Simulation summary

Task: estimate the LAK result for CoAg (space group P6$_3$/mmc, No. 194).
Answer: magnetic moment 0.88 Bohr magnetons per atom

Task: estimate the PBE result for CoCu (space group C2/m, No. 12).
Answer: magnetic moment 0.79 Bohr magnetons per atom

Q: What does r²SCAN give for Cr3SbF12 (space group Im-3m)?
A: The magnetic moment is 0.19 Bohr magnetons per atom.

Task: estimate the WC result for LaMn2Li3 (space group P6/mmm) (remark: not the ground state).
Answer: magnetic moment 1.11 Bohr magnetons per atom

Q: What does BLYP give for a 2D sheet of V$_2$FeO$_6$?
A: The magnetic moment is 0.51 Bohr magnetons per atom.

Q: What does LAK give for VSn$_2$NbS$_8$ (space group P2/m, No. 10)?
A: The magnetic moment is 0.17 Bohr magnetons per atom.

Task: estimate the LDA result for CsCl-type FeAl.
Answer: magnetic moment 0.33 Bohr magnetons per atom

Q: What does LDA+U give for LiFePO$_4$ (space group I$\bar{4}$, No. 82)?
A: The magnetic moment is 0.57 Bohr magnetons per atom.
In experiments on LiFePO4 (orthorhombic olivine, Pnma), the saturation moment per atom is 0.6286 μB (single crystal, in a saturating field, 5 K, pulsed-field magnetization).

Q: What does PBE give for PbRuO4 (space group Cmmm) (at 12 GPa)?
A: The magnetic moment is 0.00 Bohr magnetons per atom.

Task: estimate the WC result for Sr$_2$TiFeO$_6$ (space group P4/mmm, No. 123).
Answer: magnetic moment 0.33 Bohr magnetons per atom

Task: estimate the PBEsol result for CoMnAs$_2$ (space group Pmn2$_1$, No. 31) (at 12 GPa).
Answer: magnetic moment 0.23 Bohr magnetons per atom

Q: What does r²SCAN give for TiCo2Al (space group P4/mmm)?
A: The magnetic moment is 0.29 Bohr magnetons per atom.
When TiCo2Al (Fm-3m) is measured, the saturation moment per atom is 0.177 μB (at 4.2 or 5 K).

Q: What does r²SCAN give for Cr$_2$SiO$_5$ (space group Cmc2$_1$, No. 36)?
A: The magnetic moment is 0.75 Bohr magnetons per atom.

Q: What does r²SCAN give for MnBr2 (space group C2/m) (at 4.5 GPa)?
A: The magnetic moment is 0.00 Bohr magnetons per atom.

Q: What does r²SCAN give for maricite-type NaMnPO$_4$ (-1.5% biaxial strain in the (100) plane, other dimensions held) (remark: not the ground state)?
A: The magnetic moment is 0.71 Bohr magnetons per atom.

Task: estimate the PBE result for Mn$_2$RhPd (space group P4/mmm, No. 123) (remark: not the ground state).
Answer: magnetic moment 2.23 Bohr magnetons per atom

Task: estimate the BLYP result for Fe$_3$CoB$_4$ (space group Pm, No. 6).
Answer: magnetic moment 0.42 Bohr magnetons per atom

Q: What does LDA (VWN) give for CoAl (space group R$\bar{3}$m, No. 166) (-1% biaxial strain in the (0001) plane)?
A: The magnetic moment is 0.00 Bohr magnetons per atom.

Task: estimate the PBE result for NiPO4 (nickel(III) phosphate) (space group P3_121).
Answer: magnetic moment 0.50 Bohr magnetons per atom

Task: estimate the r²SCAN+rVV10 result for GeFe2O4 (space group Fd-3m) (spins ferromagnetic).
Answer: magnetic moment 1.14 Bohr magnetons per atom

Q: What does PBEsol give for ordered EuS$_{0.5}$Se$_{0.5}$ (space group R$\bar{3}$m, No. 166)?
A: The magnetic moment is 3.49 Bohr magnetons per atom.

Task: estimate the WC result for MnFe2Ga (space group I4/mmm) (+2.25% biaxial strain in the (001) plane, other dimensions held).
Answer: magnetic moment 0.00 Bohr magnetons per atom

Task: estimate the PBE result for AgCrSSe (space group R3m, No. 160) (at 1.5 GPa).
Answer: magnetic moment 0.75 Bohr magnetons per atom

Q: What does RPBE+U give for MnO (space group P4$_2$/mmc, No. 131) (remark: not the ground state)?
A: The magnetic moment is 2.47 Bohr magnetons per atom.